Calculated properties

compound	space group	theory	remark	E_f [eV/atom]	observed
AgInSn	R3m, no. 160	DFT (PBEsol)	-	0.05	-
AlBP2	R3m	DFT (PBEsol)	-	-0.20	-
WNbSi4	P4/mmm	DFT (PBE)	-	-0.40	-
NbRuRhAl	P4mm, no. 99	DFT (PBE)	-	-0.63	-
AuAg2In	P3m1	PET-OMat-S (machine-learned potential)	doubtful: it relaxed to a cell whose proportions differ from the given one's by over 8%	0.00	-
TaNbMo2	Fm-3m	DFT (PBEsol)	-	-0.16	-
ordered CaTe0.75S0.25	Pm-3m, no. 221	DFT (PBEsol)	-	-1.71	-
CuAl2-type Ta2Ni	I4/mcm	MACE-MPA-0 (machine-learned potential)	-	-0.23	-
NbVC	P3m1, no. 156	DFT (PBEsol)	-	-0.49	-
Ni3OsAl4	Im-3m, no. 229	vdW-DF-C09	-	-0.57	-
Sc4SN3	Pm-3m, no. 221	DFT-LDA	-	-2.31	-
Ti3AlGe	Pm-3m, no. 221	DFT (PBE)	-	0.26	-
Ba2SrAl3Si3H3	R3, no. 146	PET-OMAD-S (machine-learned potential)	-	-0.47	-
ScAuGe	P6_3mc, no. 186	r2SCAN meta-GGA	-	-0.80	-
ordered Ge0.5Si0.5C	P-4m2, no. 115	r2SCAN meta-GGA	-	-0.02	-
MoTiC2	R-3m	PET-MAD-S 1.6 (machine-learned potential)	-	-0.55	-
TiTaZrAl5	P4/mmm, no. 123	r2SCAN meta-GGA	-	-0.40	-
α2-Ti3Al	-	PET-OMat-S (machine-learned potential)	-	-0.28	formation enthalpy = -100 kJ/mol
SbGa3P4	I-42m, no. 121	DFT (PBEsol)	-	-0.08	-
TaCuNiAl	P4mm, no. 99	r2SCAN meta-GGA	-	-0.27	-
CsAu3Se2	P-3m1, no. 164	WC	-	-0.39	-
CsCl-type RhIn	Pm-3m, no. 221	DFT (PBEsol)	-	-0.43	-
ordered Si0.5Sn0.5	Imm2, no. 44	r2SCAN+rVV10	-	0.22	-
MoRu2Al	Fm-3m, no. 225	MACE-MPA-0 (machine-learned potential)	-	-0.30	-
NbRuNiSi2	I-4m2	LAK	doubtful: it includes the strain energy of another functional's geometry	-0.48	-
Nb3Ir	Pm-3n, no. 223	r2SCAN meta-GGA	-	-0.49	-
NiMo	Pm-3m, no. 221	DFT (PBE)	-	0.28	-
HfTi2N3	I4/mmm, no. 139	r2SCAN meta-GGA	-	-1.91	-
ordered InP0.75As0.25	P-4m2, no. 115	PET-MAD-S 1.6 (machine-learned potential)	-	-0.37	-
IrRhAg2	P3m1, no. 156	r2SCAN meta-GGA	-	0.17	-
ZnSiN2	R-3m, no. 166	PET-OMAD-S (machine-learned potential)	-	-0.52	-
Ge2Sn	I4_1/amd, no. 141	PET-OMAD-S (machine-learned potential)	-	0.04	-